Within hybrid DFT (HSE06), the (100) surface of LaRu2GeSi [I4mm] (8.5 Å film) is found to have a WF of 4.13 eV.
Within TM, a neutral Mg-on-Ti antisite in Mg2Ti3AlS8 [R-3m] (28-atom cell) is found to have a density of electronic states g(E) within roughly 0.4 eV on either side of the Fermi level of 0.395 states/eV per atom, a spin polarisation near the Fermi level of 77.81 %, a total magnetic moment per cell of 3.993 μ_B and a maximum atom-resolved spin moment of 0.706 μ_B.
A neutral Pt-on-Al antisite (4-fold site) in CaPtPdAl2 [P4/nmm] (30-atom cell) was studied in SOGGA, where its density of electronic states g(E) within roughly 0.4 eV on either side of the Fermi level equals 0.456 states/eV per atom.
Ca2Zn3Al [Cm, monoclinic] was studied in hybrid DFT (HSE06), where its density of electronic states g(E) within roughly 0.2 eV on either side of the Fermi level equals 0.356 states/eV per atom.
UIr2Si2 [I4/mmm, tetragonal] was studied in hybrid DFT (HSE06), where its density of electronic states g(E) within roughly 0.4 eV on either side of the Fermi level equals 0.237 states/eV per atom and its maximum atom-resolved spin moment equals 2.177 μ_B. In experiments on UIr2Si2 (CaBe2Ge2 type, P4/nmm), the ordered moment is 0.1 μB (for U, neutron diffraction).
the Cs2FeF6(11-20) surface [P-3m1, trigonal] (12.2 Å film) was studied in DFT (r2SCAN), where its surface formation energy equals 0.20 J m⁻².
La3Pd [Cmcm, orthorhombic] was studied in PET-OMat-S (machine-learned potential), where its V/N equals 31.7 Å3/atom.
Within DFT (r2SCAN), B3N2As [I-4m2, tetragonal] is found to have a V/N of 8.2 Å3/atom.
A neutral Mg-on-Ag antisite in MgAgF4 [P21/c] (24-atom cell) was studied in DFT (r2SCAN), where its density of electronic states g(E) within roughly 0.4 eV on either side of the Fermi level equals 0.310 states/eV per atom.
Within HISS, ScBi3S6 [P21/m] is found to have a calculated widest band gap in the vicinity of the Fermi level of 1.831 eV and a calculated occupied-unoccupied gap of 1.831 eV.
A neutral H interstitial in Sc8C3Se4O [R-3m] (32-atom cell) was studied in DFT (r2SCAN), where its density of electronic states g(E) within roughly 0.4 eV on either side of the Fermi level equals 0.300 states/eV per atom.
Within vdW-DF2, CaPdP [Pmc21, orthorhombic] is found to have a ΔHf of -1.03 eV atom⁻¹.
A (100) film of Mn5Ge (about 7 Å thick) was studied in DFT (r2SCAN), where its magnetization M equals 2.34 μB per atom.
Within hybrid DFT (HSE06), the (010) surface of Hf2N [Pnnm] (8.2 Å film) is found to have a WF of 3.54 eV.
ordered Hg0.4Zn0.6Te [Cm, monoclinic] was studied in hybrid DFT (HSE06), where its calculated widest band gap in the vicinity of the Fermi level equals 0.958 eV and its calculated occupied-unoccupied gap equals 0.958 eV.
Au6ZnCu [P4/mmm, tetragonal] was studied in DFT (r2SCAN), where its density of electronic states g(E) within roughly 0.4 eV on either side of the Fermi level equals 0.301 states/eV per atom and its excess enthalpy over a mechanical mixture of Pm-3m Au3Cu and Pm-3m Au3Zn equals -2.851 meV/atom.
A neutral Si self-interstitial in TiSi3O8 [C2, monoclinic] (24-atom cell, from the pure elements) was studied in hybrid DFT (HSE06) (remark: doubtful: it includes the strain energy of another functional's geometry), where its defect formation energy equals 3.56 eV.
Within HSE06+D3, Al substituting for Ga in gallium monosulfide (GaS) [R-3m, rhombohedral] (7.14% Al) is found to have a calculated widest band gap in the vicinity of the Fermi level of 2.570 eV and a calculated occupied-unoccupied gap of 2.570 eV. Experimentally, GaS (3-layer polytype, R-3m) has a band gap of 2.55 eV (film, room-temperature photoluminescence).
Cu4CaCdSi2Te8 [Amm2, orthorhombic] was studied in DFT (r2SCAN), where its ΔHf equals -0.35 eV atom⁻¹.
Within r2SCAN+D3(BJ)-ATM, Re substituting for Si in cubic monocalcium silicate perovskite (1 in 8) is found to have a total magnetic moment per cell of 3 μ_B and a maximum atom-resolved spin moment of 1.546 μ_B.
Cd substituting for Mg (next to 4 Mg and 4 Zr) in Mg2ZrRh [F-43m, cubic] (1 in 16) was studied in MS-PBEl, where its density of electronic states g(E) within roughly 0.4 eV on either side of the Fermi level equals 0.804 states/eV per atom.
A neutral vacancy on the In sublattice in Sc2In2GaN5 [R-3m, rhombohedral] (30-atom cell) was studied in DFT (r2SCAN) (remark: doubtful: the moment doesn't fit the electron count, so bands are partly filled on this k-mesh), where its total magnetic moment per cell equals 2.428 μ_B and its maximum atom-resolved spin moment equals 0.501 μ_B.
Within PET-OMat-S+D3(BJ) (machine-learned potential), Cl substituting for S in InHS [P-1] (1 in 8) is found to have a substitution energy of 0.06 eV.
Al substituting for Sn in Au8Sn [I4/mmm, tetragonal] (1 in 8) was studied in PET-MAD-S 1.6 (machine-learned potential), where its substitution energy equals -0.76 eV.
Within DFT-PBEsol, NbW5Ga2 [P-4m2] is found to have a density of electronic states g(E) within roughly 0.4 eV on either side of the Fermi level of 0.330 states/eV per atom and an excess enthalpy over a mechanical mixture of Pm-3n W3Ga and Pm-3n Nb3Ga of -29.77 meV/atom.
the Ga3P2As(001) surface [C2/m, monoclinic] (10.0 Å film) was studied in r2SCAN+rVV10, where its calculated electronic band gap equals 0.00 eV.
Within DFT (r2SCAN), I substituting for Se (next to 4 Cd) in Mg2Cd4S3Se3 [P3m1, trigonal] (1 in 12) is found to have a lattice parameter a of 4.226 Å, a c-axis length of 20.72 Å, a mean distance between the dopant and its 4 nearest neighbours of 2.995 Å and a relative change in volume per atom of 1.888 %.
Within DFT-PBEsol, SrCaNi4Sn2 [P-6m2, hexagonal] is found to have an elastic modulus C33 of 85.16 GPa, an elastic modulus C44 of 17.74 GPa and a Poisson's ratio (Voigt–Reuss–Hill average) of 0.291.
Co2Cu2Al [R-3m, rhombohedral] was studied in HSEsol, where its density of electronic states g(E) within roughly 0.2 eV on either side of the Fermi level equals 0.378 states/eV per atom.
The (100) surface of CaCo2Si2N [I4/mmm] (3.7 Å film) was studied in hybrid DFT (HSE06), where its calculated electronic band gap equals 0.00 eV.
Within DFT-PBEsol, the YNi2Cu4(101) surface [I4/mmm, tetragonal] (3.8 Å film) is found to have a WF of 4.77 eV.
BaPtZn [P63/mmc, hexagonal] was studied in DFT-PBEsol, where its incompressibility equals 60 GPa.